Simulation summary

Cd5HgS3Te3 in Cm, -1.6% biaxial strain in the (001) plane | r2SCAN | volume: 30 Å³ per atom
WPt7 in I4/mmm | GFN1-xTB (tight binding) | volume: 17 Å³ per atom
Mo3TaS7Te in Pm | rev-vdW-DF2 | volume: 19 Å³ per atom
D0a MoNi3 | HSE06 | volume: 11 Å³ per atom [measured: volume = 11.90 Å³/atom (diffraction)]
AuAg6 in R-3m | OFR2 | volume: 17 Å³ per atom
In4N2PAs in Aem2 | PET-MAD-S 1.6 (machine-learned potential) | volume: 21 Å³ per atom
Pt3Ni2CuAl6 in Cmmm, (001) in-plane biaxial strain of -2.25% | PBEsol | volume: 13 Å³ per atom
TiAgGe2 in P4/nmm | HSE06 | volume: 16 Å³ per atom
Sc2CuGeO5 in P3m1 | r2SCAN+rVV10 | volume: 12 Å³ per atom
V3PbC in Cmcm, under an applied pressure of 16 GPa | r2SCAN | volume: 13 Å³ per atom
SrGeS2 in P4/mmm | LAK | volume: 25 Å³ per atom
SnF2O3S2 in P3121 | LDA | volume: 14 Å³ per atom
CaCd2SSe2 in Imm2 | TPSS | volume: 30 Å³ per atom
cubic CaSiO3 perovskite in Pm-3m | PBEsol | volume: 9 Å³ per atom [measured: CaSiO3 (P-1): volume = 13.23 Å³/atom (diffraction)]
TiWMn in I4mm, +1% biaxial strain in the (110) plane | PBEsol | volume: 14 Å³ per atom
HfSSe in P63mc, +1.5% [1-100] uniaxial strain | r2SCAN+rVV10 | volume: 24 Å³ per atom
layered perovskite Ca3Ti2O7, under an applied pressure of 20 GPa | PBEsol | volume: 11 Å³ per atom
Co4Ni3Ag in P-4m2 | MACE-MPA-0 (machine-learned potential) | volume: 12 Å³ per atom
VNi in Pm-3m | MEAM (force field) | volume: 13 Å³ per atom
Pb2Sn2HgS5 in Cm, (001) in-plane biaxial strain of +1% | r2SCAN | volume: 26 Å³ per atom
B4N3P in Amm2 | PET-OMat-S (machine-learned potential) | volume: 7 Å³ per atom
Fe2Pt2Ni3 in Cmmm | PBEsol | volume: 12 Å³ per atom
chalcopyrite CdGeP2 in I-42d, I-4 order | PBEsol | volume: 22 Å³ per atom [measured: CdGeP2 (I-42d): volume = 22.15 Å³/atom (diffraction)]
Pb2SnZrO6 in P4/mmm | PBEsol | volume: 14 Å³ per atom